Computed values

Experimentally, N2 (Pa-3) has an optical gap of 8.5 eV (film, 6 K, VUV absorption). According to HSE06+D3, alpha-nitrogen [#205] (under an applied pressure of 2 GPa) has a calculated energy gap of 9.12 eV.

According to hybrid DFT (HSE06), Cu3HfS4 [#215] (with the lattice vectors of HfAg3S4) has a DOS near EF (about ±0.2 eV) of 0.751 states/eV per atom.